* triclinic Be8Zn2PoTe9 (P1): r²SCAN+rVV10 atomic volume 23.7 Å³/atom
* monoclinic MoSn30NaSe32 (Cm): r²SCAN+rVV10 (remark: the magnetic order is undecided) largest site-resolved magnetic moment 1.98 Bohr magnetons, μ_0M_s 0.02 T, energy of the lowest non-ferromagnetic order relative to the ferromagnetic state 0.0 meV per magnetic atom
* orthorhombic WPrN3 (Pnma), (120)-oriented surface: DFT (r2SCAN) (remark: 4f levels left out) ionisation energy 5.73 eV
* tetragonal Hg2Ni (I4/mmm): DFT (r2SCAN) calculated energy band gap 0.00 eV
* KPt5 (P6/mmm), (20-21) surface: DFT (r2SCAN) E_surf 1.30 J/m^2
* triclinic WMn8Si15O40 (P-1): r²SCAN+U bulk modulus B0 148 GPa
* trigonal TiTlTe2 (P-3m1), (01-11)-oriented surface: DFT (r2SCAN) work function Φ 4.34 eV
* LiMg2(OH)2F3 (P3m1): r²SCAN+rVV10 (remark: or more) highest hole effective mass in any crystal direction 50 m_e
* monoclinic CuKCO3 (C2/m): hybrid DFT (HSE06) calculated minimum direct band gap 3.32 eV
* tetragonal Ni4ZrGe2 (P4_2/mnm), (301)-oriented surface, spin-unpolarized: DFT (LDA) work function Φ 4.68 eV
* cubic CuPt6Ge (Fm-3m): DFT (r2SCAN) atomic volume 14.8 Å³/atom
* Ti9Si12Se2S (Pmmn): DFT (r2SCAN) ρ 4.43 g/cm^3, E_hull (compound itself excluded from the hull) 25 meV per atom, cohesive energy 5.18 eV atom⁻¹, DOS at EF 0.33 per eV per atom
* tetragonal MoTaN (P4/nmm), (001)-oriented surface: DFT (r2SCAN) E_surf 1.43 J/m^2
* CoSi4 (P-3m1): DFT (r2SCAN) atomic volume 15.0 Å³/atom
* cubic CdCo3N (Pm-3m): DFT (r2SCAN) atomic volume 11.2 Å³/atom [experimental value: volume 11.34 Å³/atom (diffraction)]
* cubic Bi2Pd (Pa-3), spin-unpolarized: DFT (r2SCAN) atomic volume 25.9 Å³/atom [experimental value: Bi2Pd (I4/mmm): volume 24.46 Å³/atom (diffraction)]
* monoclinic Y2C2Sb (C2/m), (11-2)-oriented surface: r²SCAN+rVV10 work function Φ 3.64 eV
* BiPd2Te3 (Cm): vdW-DF-cx net magnetization 0.00 Bohr magnetons per atom
* cubic TaNaO3 (Pm-3m): hybrid DFT (HSE06) calculated minimum direct band gap 4.55 eV, calculated band gap with SOC 3.63 eV [experimental value: TaNaO3 (orthorhombic perovskite, Pnma): band gap 4.0 eV; TaNaO3 (perovskite, Pnma): band gap 4.0 eV (approximate)]
* rhombohedral Rh2O3 (R-3c), (0001)-oriented surface: r²SCAN+rVV10 E_surf 1.89 J/m^2
* cubic ZnPd2Hf (Fm-3m): DFT (r2SCAN) atomic volume 16.0 Å³/atom
* olivine-type GaYCaO4: HSEsol net magnetization 0.00 Bohr magnetons per atom
* trigonal Sn2Hf5B8 (P-3m1): DFT (r2SCAN) formation enthalpy -0.86 eV atom⁻¹
* monoclinic BeRb2GeTe2Se2 (C2/c): r²SCAN+rVV10 ρ 4.23 g/cm^3, E_hull (compound itself excluded from the hull) 55 meV per atom, cohesive energy 3.32 eV atom⁻¹
* trigonal Pt2NiNa2Si3 (P3m1): r²SCAN+rVV10 atomic volume 19.7 Å³/atom
* orthorhombic Tb2TeS2 (Immm): DFT (r2SCAN) (remark: 4f moments left out) net magnetization 0.00 Bohr magnetons per atom
* tetragonal MnSmSb2 (P4/nmm): DFT (r2SCAN) (remark: 4f moments left out; the magnetic order is undecided) net magnetization 0.00 Bohr magnetons per atom
* Ag2S (Cmcm), interstitial H: r²SCAN, against HSE06's band edges (remark: relaxed again to a c axis 8% shorter than its try's) EC − ED 0.62 eV, acceptor level above the VBM 1.47 eV, deepest defect energy level (above the VBM or below the CBM, whichever is closer) 0.62 eV, defect formation energy of interstitial hydrogen in the +1 charge state for EF at the top of the valence band 0.39 eV
* ZrNbSi (P4/nmm): DFT (r2SCAN) bulk modulus B0 158 GPa
* tetragonal Ru2LuP2 (I4/mmm), (001)-oriented surface: DFT (r2SCAN) E_surf 1.30 J/m^2
* tetragonal SnZnCuLiS4 (I-4), (112)-oriented surface: r²SCAN+rVV10 (remark: may be polar) E_surf 0.78 J/m^2
* KCuTeO5 (P21/m): hybrid DFT (HSE06) calculated energy band gap 2.47 eV